First-principles data

wurtzite HgS by CHGNet 0.3.0 (machine-learned potential) => volume 27.0 Å³/atom [lab value: HgS (F-43m): volume 25.05 Å³/atom (diffraction)]
SiO₂ [I4₁/amd] by r²SCAN => volume 8.5 Å³/atom [lab value: SiO2 (P3121): volume 12.58 Å³/atom (diffraction)]
2H ε-GaSe, ε_[112̄0] = +2.4%, uniaxial by PET-OMAD-S+D3(BJ) (machine-learned potential) => volume 23.1 Å³/atom [lab value: unstrained GaSe (P-6m2): volume 24.14 Å³/atom (diffraction)]
SrFe₂ZrO₆ [P4/mmm] by LDA => volume 9.9 Å³/atom
WMoO₆ [P4cc], (001) plane strained biaxially by +0.5% by SevenNet-0 (machine-learned potential) => volume 14.5 Å³/atom
L1₂-ordered AgPt₃, ε_[001] = -1.5%, uniaxial by GGA-PBEsol => volume 15.2 Å³/atom [lab value: unstrained AgPt3 (Pm-3m): volume 14.83 Å³/atom (diffraction)]
PdSi [P2₁3] by PET-OMat-S (machine-learned potential) => volume 14.5 Å³/atom [lab value: PdSi (Pnma): volume 14.65 Å³/atom (diffraction)]
Ti2GeO6 [C2] by GGA-PBE => volume 18.3 Å³/atom